| Compound | Symmetry | Case | Theory | Remark | Electron affinity χ [eV] | measured |
|---|---|---|---|---|---|---|
| Mo₂S₃Te | P2₁/m | atomically thin sheet, 1 layer | LDA | doubtful | 3.7 | - |
| AgNaCl₂ | P4/mmm | (110) slab, 11.0 Å film | HSE06@PBE | - | 3.2 | - |
| Ga3AlP2As2 | Cm | (010) surface, 7.9 Å film | revPBE | - | 4.0 | - |
| TiHfC₂ | R3̄m | (101̄0) slab, 3.7 Å film | PBE | - | 3.4 | - |
| InSb | - | (110) slab, 14.1 Å film | PBE+D3 | - | 4.1 | electron affinity = 4.59 eV (single crystal, (110) face, photoelectric threshold minus gap) |
| InBi₂SbTe₆ | - | atomically thin sheet | PW91 | doubtful | 4.9 | - |
| WMoS₄ | C2/m | atomically thin sheet, 2 layers | AM05 | - | 4.1 | - |
| orthorhombic Bi2Se3 | Pnma | (001) surface, 22.9 Å film | vdW-DF2 | - | 4.5 | - |
| WSeTe | Pm | atomically thin sheet, 1 layer | LDA | - | 3.9 | - |
| Sc₂Se₂Te | R3̄m | atomically thin sheet, 3 layers | HSE06 | - | 4.4 | - |
| Hg2P3Cl | C2/c | (001) surface, 3.7 Å film | PBE+D3 | - | 3.4 | - |
| HgCd₂SeTe₂ | P3m1 | (112̄0) slab, 4.5 Å film | LDA | - | 3.9 | - |
| In3AlGa2Se4Te2 | - | sheet | PBEsol | doubtful | 3.9 | - |
| AlSb | F-43m | (110) surface, 13.1 Å film | RPBE | - | 4.1 | electron affinity = 3.6 eV ((110) face, photoelectric threshold minus the band gap) |
| In₂Sc₂YN₅ | I4mm | (110) slab, 9.4 Å film | revTPSS | - | 3.4 | - |
| rutile-type ZrO₂ | - | (001) slab, 8.1 Å film | HSE06@PBE | - | 1.4 | ZrO2 (phase not stated): electron affinity = 2.4 eV |
| ZnSiN₂ | R3̄m | (112̄0) slab, 5.6 Å film | PBEsol | - | 4.2 | - |
| Zn₃SSe₂ | P3m1 | (112̄0) slab, 4.0 Å film | LDA | - | 3.4 | - |
| CaCuP | P63/mmc | (11-20) surface, 8.0 Å film | r2SCAN | - | 2.7 | - |
| HfO2 | Pbca | (001) surface, 10.1 Å film | PBEsol | - | 3.9 | HfO2 (phase not stated): electron affinity = 2.7 eV |
| BiTeI | P3m1 | atomically thin sheet, 1 layer | HSE06@PBE | doubtful | 3.8 | - |
| GaLuO₃ | C2/m | (001) slab, 17.9 Å film | PBE+D3(BJ) | - | 4.7 | - |
| Sn₂GeSi | C2/m | (110) slab, 12.2 Å film, hydrogen-capped | r2SCAN | - | 3.8 | - |
| AlGaN₂ | P3m1 | (112̄0) slab, 6.3 Å film | PBEsol | - | 3.6 | - |
| Al₅P₂As₃ | Cm | (010) slab, 7.9 Å film | PBEsol | - | 4.4 | - |
| Pb6S5Se | P-3m1 | (10-10) surface, 10.9 Å film | PBEsol | - | 4.1 | - |
| monoclinic wolframite NbScO₄ | - | (001) slab, 7.6 Å film | PBEsol | - | 3.8 | - |
| Ge₅Si | Imm2 | (100) slab, 4.0 Å film, hydrogen-capped | r2SCAN | - | 3.0 | - |
| ScInN₂ | P3m1 | (112̄0) slab, 5.3 Å film | PBEsol | - | 3.6 | - |
| In₅PAs₄ | R3m | (112̄0) slab, 4.3 Å film | PBEsol | - | 3.6 | - |
| zinc-blende AlAs | F-43m | (110) surface, 6.0 Å film | PBE | - | 5.0 | AlAs (zincblende, F-43m): electron affinity = 3.51 eV (298 K) |
| TiHfO₄ | P2₁ | (100) slab, 4.9 Å film | PBEsol | - | 4.6 | - |